Computed values

| Compound | Symmetry | System | Method | Remark | Result | observed |
|---|---|---|---|---|---|---|
| trigonal In2NP | P3m1 | P3m1 site ordering, fraction of unlike pairs = 38% | vdW-DF3-opt2 | doubtful: it includes the strain energy of another functional's geometry | energy relative to the P3m1 ordering with 25% unlike pairs 8.010 meV/atom | - |
| Ti2Mo2CN | Imm2 | -3% biaxial strain in the (100) plane | r2SCAN | - | volume 12.3 A^3/atom | - |
| Cu5SnGe | P4/mmm | - | TM | - | D(E) averaged from about 0.2 eV below to about 0.2 eV above E_F 0.303 states/eV per atom | - |
| rhombohedral Co3Ga2In2 | R-3m | -0.75% biaxial strain parallel to (10-10) | r2SCAN | - | D(E) averaged from about 0.2 eV below to about 0.2 eV above E_F 0.827 states/eV per atom; energy relative to the unstrained structure 1.253 meV/atom; half-trace of the in-plane stress tensor (compression negative) -1.719 GPa | - |
| tetragonal Zr3C2 | P4/mbm | fixed Zr3B2 cell | LDA | - | D(E) averaged from about 0.2 eV below to about 0.2 eV above E_F 0.724 states/eV per atom | - |
| cubic UNi4Zn | F-43m | - | r2SCAN | - | optical reflectance for 589 nm light 60.78 %; optical constant n at 589 nm 3.951; optical extinction coefficient at a wavelength of 589 nm 3.972; optical constant n at 193 nm 1.369; optical extinction coefficient at a wavelength of 193 nm 2.564 | - |
| CoAlCl6 | C2/m | - | SCAN+rVV10 | doubtful: it includes the strain energy of another functional's geometry | ΔE relative to the C2 configuration 0.302 meV/atom | - |
| gamma′-trinickel aluminide | - | +1.6% uniaxial deformation along [111] | r2SCAN | - | D(E) averaged from about 0.2 eV below to about 0.2 eV above E_F 0.586 states/eV per atom; ⟨v_F⟩ 3.118 10⁵ m/s; spin polarisation in the vicinity of the Fermi level -64.62 %; maximum local spin moment 0.329 μ_B | unstrained Ni3Al (cubic Cu3Au type (L1_2), Pm-3m): ordered moment 0.075 μB (for Ni, magnetisation) |
| cubic WIrCoCu | F-43m | - | PBEsol | - | ΔH_f 0.06 eV/atom | - |
| FeCo9Pt2 | P3m1 | - | TM | - | computed band-gap energy 0.00 eV | - |
| trigonal Ti3VSe3Te5 | P3m1 | - | rev-vdW-DF2 | - | ΔH_f -0.67 eV/atom | - |
| orthorhombic Rb3AgH4 | Imm2 | - | N12-SX | doubtful | hole conductivity effective mass (directional harmonic mean) 1.215 m_e | - |
| hexagonal NbAu2 | P6/mmm | -1.5% biaxial strain parallel to (11-20) | vdW-DF3-opt2 | doubtful | ⟨v_F⟩ 5.692 10⁵ m/s | - |
| triclinic C16H4I4N4 | P-1 | - | rVV10 | - | ΔH_f 0.12 eV/atom | - |
| tetragonal RhGa2 | P4/mmm | - | SCAN | - | D(E) averaged from about 0.2 eV below to about 0.2 eV above E_F 0.421 states/eV per atom; ⟨v_F⟩ 7.124 10⁵ m/s | - |
| cubic Co3IrN | Pm-3m | - | PBEsol | - | ΔH_f 0.08 eV/atom | - |